compound; symmetry; system; method; remark; result; lab value
PbZrBa2O6; Fm-3m, cubic; -; MACE-MPA-0+D3(BJ) (machine-learned potential); -; V/N 15.6 Å³/atom; -
HfNF(100) surface; Pmn21, orthorhombic; t_film = 5.0 Å; optB88-vdW; -; IP 5.75 eV; -
LaRbO2; R-3m, rhombohedral; -; DFT (r2SCAN); -; calculated energy gap 3.91 eV; -
orthorhombic MnP; Pnma; (001) surface, 5.8 Å film; DFT-PBE; -; "average distance from each atom to its closest neighbor 2.283 Å; slab thickness d between the centres of the outermost atoms 5.171 Å; shortest nearest-neighbor distance 2.249 Å"; -
thallium chloride (TlCl); Fm-3m, cubic; -; PET-OMAD-S (machine-learned potential); -; formation energy per atom -0.96 eV per atom; TlCl (Pm-3m): formation enthalpy = -204.1 kJ/mol (298 K)
La2YScO6; Pm; -; DFT-PBE; -; formation energy per atom -3.46 eV per atom; -
alpha-tin selenide; -; 2D form, 1 ML; rev-vdW-DF2; -; conduction band minimum below the vacuum level 3.56 eV; SnSe (orthorhombic (GeS-type, Pnma)): electron affinity = 4.03 eV ((100) face, photoemission plus optical absorption)
VTaO5; P21/m, monoclinic; -; DFT (r2SCAN); -; shortest nearest-neighbor distance 1.600 Å; -
copper(I) sulfate (Cu2SO4); Fddd, orthorhombic; neutral antisite S on the Cu sublattice (SCu), 28 atoms per supercell; DFT (LDA); -; "calculated largest eigenvalue gap in the neighborhood of the Fermi level 1.213 eV; calculated electronic gap between occupied and empty levels 0.071 eV"; -
ordered PbS0.5Se0.5(100) surface; P4/nmm, tetragonal; t_film = 8.6 Å; DFT (r2SCAN); -; surface energy per unit area 0.27 J m⁻²; -
ordered Mg0.5Zn0.5O; Cmmm, orthorhombic; -; SevenNet-l3i5 (machine-learned potential); -; formation energy per atom -2.01 eV per atom; -
ordered Cs0.25K0.75Cl; Pm-3m, cubic; neutral Cl monovacancy (VCl) (next to 6 K), 32 atoms per supercell; HSE06@PBE; -; "calculated largest eigenvalue gap in the neighborhood of the Fermi level 4.460 eV; calculated electronic gap between occupied and empty levels 0.515 eV; total spin magnetic moment of the cell 1 Bohr magnetons; maximum local spin moment 0.005 Bohr magnetons"; -
Al2Nb3TiC2; P3m1, trigonal; N at the C position (NC) (next to 6 Nb), site fraction 1/8; DFT (r2SCAN); doubtful; substitutional energy -0.85 eV; -
monoclinic cobalt monogermanide(110) surface; C2/m, monoclinic; t_film = 10.6 Å; DFT-PBEsol; -; "average distance from each atom to its closest neighbor 2.328 Å; slab thickness d between the centres of the outermost atoms 10.01 Å; shortest nearest-neighbor distance 2.274 Å"; -
ZrSSe; Cm, monoclinic; 2D form, 1 ML; rVV10; -; formation energy per atom -1.41 eV per atom; -
PtZrS4; P2/m, monoclinic; -; HSE06@PBE; -; calculated energy gap 1.22 eV; -